Simulation summary

At the PET-MAD-S 1.6 (machine-learned potential) level, a SrCa2F6(100) slab [I4/mmm] (3.9 Å thick layer) shows a γ_surf of 0.64 J/m².
According to HSE06@PBE, the (110) surface of antifluorite Na2Se [Fm-3m] (9.7 Å film) has an ionization energy of 5.26 eV.
According to PBEsol, Li3Ag [Fm-3m] has an electronic density of states near the Fermi level (within about 0.2 eV) of 0.374 states/eV per atom and an average electron speed at the Fermi level of 7.492 10⁵ m/s.
According to PBE+D3(BJ), a 2D sheet of HfSSe [P3m1] (4 layers thick) has an ionization energy of 5.67 eV.
According to LDA, Ge replacing Al (GeAl) (site 1 of 2) in ordered Sc0.5Al0.5N [Cm] (substituted fraction x = 1/9) has a calculated max. energy gap near EF of 1.888 eV and a calculated E_LUMO − E_HOMO of 0.000 eV.
According to RPBE, AlGaBN3 [Pm] (remark: doubtful: it includes the strain energy of another functional's geometry) has a mixing energy relative to AlB2N3 and AlGa2N3 in the P3m1 structure of 98.61 meV per atom.
According to PBE, an orthorhombic NiSi(001) slab [Pnma] (5.6 Å thick layer) has a mean nearest-neighbor separation of 2.257 Å, a geometric slab thickness excluding atomic radii of 4.222 Å and a shortest interatomic distance of 2.241 Å.
At the HSE06@PBE level, a sheet of SbBiSeTe2 [R3m] (1 layer) (remark: doubtful) shows an E_vac − E_CBM of 4.13 eV.
At the LDA level, the (10-10) surface of Ti3CN2 [P-3m1] (7.9 Å film) shows a work function Φ of 4.12 eV.
Experimentally, Mg (P63/mmc) has a work function of 3.67 eV (photoelectric). According to PBEsol+D3(BJ), the (311) surface of Mg [Fm-3m] (5.4 Å film) has a work function Φ of 3.73 eV.
According to LDA, a WN(10-10) slab [P63mc] (5.0 Å thick layer) has a γ_surf of 1.60 J/m².
At the PBEsol level, the (11-20) surface of Si3CGe2 [P3m1] (7.3 Å film) shows an electronic density of states near the Fermi level (within about 0.2 eV) of 0.232 states/eV per atom.
According to PBE, a (111)-oriented film of Cu (thickness ~10 Å, Au replacing the outermost Cu atoms) (remark: doubtful) has a work function Φ of 4.89 eV.
According to PBE, a HfCoSi(110) slab [F-43m] (6.1 Å thick layer) has a γ_surf of 1.80 J/m².
According to LDA, Na6ZnSe2S2 [Cmc21] has a calculated energy band gap of 1.69 eV.
At the rSCAN level, ordered Si3.5Ge1.5C2 [Imm2] shows an electronic density of states near the Fermi level (within about 0.4 eV) of 0.102 states/eV per atom.
Experiment gives Co (Fm-3m) a volume of 11.13 Å³/atom (diffraction). According to PBE, fcc Co has an average volume per atom of 10.9 Å³ per atom.
According to PET-MAD-S 1.6 (machine-learned potential), ordered In0.75Al0.25P0.75Sb0.125As0.125 [Cm] has an average volume per atom of 25.6 Å³ per atom.
At the PBE0@PBE level, a Ga3PAsSb(010) slab [Cm] (6.2 Å thick layer) shows an E_vac − E_CBM of 4.12 eV.
According to LDA, an ordered In0.25Ga0.25Al0.5N(010) slab [Cm] (4.9 Å thick layer) has a calculated energy band gap of 0.95 eV.
According to PBEsol, a Ru3Rh(010) slab [Pmmn] (4.3 Å thick layer) (remark: doubtful: it includes the strain energy of another functional's geometry) has a γ_surf of 2.86 J/m².
At the SevenNet-l3i5 (machine-learned potential) level, KSnO3 [P4mm] shows an elastic stiffness constant C44 of 17.61 GPa and a Poisson's ratio (Hill) of 0.383.
At the PBEsol level, RuNiSi4 [P4/mmm] shows a cell parameter a of 3.852 Å and a cell length c of 5.615 Å.
At the HSE06@PBE level, a 2D sheet of ordered W0.5Mo0.5S0.5Te1.5 [Cm] (2 layers thick) (remark: doubtful) shows an ionization energy of 5.19 eV.